First-principles data

MACE-MPA-0 (machine-learned potential) run on TaV3Ge2C2 (space group P3m1) finished: volume = 12.4 A^3/atom
optB86b-vdW run on PtPd4Bi (space group C2/m) finished: volume = 16.5 A^3/atom
HSE03 run on Au2InSn (space group R3m) finished: volume = 23.3 A^3/atom
LDA run on Ca2NI (space group P63/mmc), +2% biaxial strain in the (10-10) plane finished: volume = 22.1 A^3/atom
LDA run on GaSi3C3N (space group Pm) finished: volume = 10.3 A^3/atom
r2SCAN+rVV10 run on orthorhombic tin monosulfide (space group Pnma), at 1.5 GPa finished: volume = 23.5 A^3/atom; vs measured: SnS (Pnma) at ambient pressure: volume 24.19 Å³/atom (diffraction)
PBEsol run on BaAgSn (space group P-6m2) finished: volume = 29.6 A^3/atom
PET-MAD-S 1.6 (machine-learned potential) run on tellurium disulfide (TeS2) (space group P41212) finished: volume = 27.1 A^3/atom
SevenNet-0 (machine-learned potential) run on InAl3P2As2 (space group R3m), -1% biaxial strain in the (0001) plane finished: volume = 23.1 A^3/atom
TM run on Pb2MgSSe2 (space group Imm2), +1.5% uniaxial strain along [100] finished: volume = 25.2 A^3/atom
revPBE0 run on LaAuO2 (space group R-3m) finished: volume = 19.6 A^3/atom
PET-OMAD-S (machine-learned potential) run on Ca2Cu2BiAs (space group P-6m2) finished: volume = 21.8 A^3/atom